First-principles data

[RS-DDH] ZrTiO4 (P-421m), +1% uniaxial strain along [001]: computed band gap = 3.85 eV [lab value: unstrained ZrTiO4 (alloy, Pbcn): band gap = 3.65 eV (diffuse reflectance at room temperature)]
[hybrid DFT (HSE06)] Ni2Ag2In5Bi (P3m1, No. 156), -1.5% biaxial strain parallel to (0001): computed band gap = 0.00 eV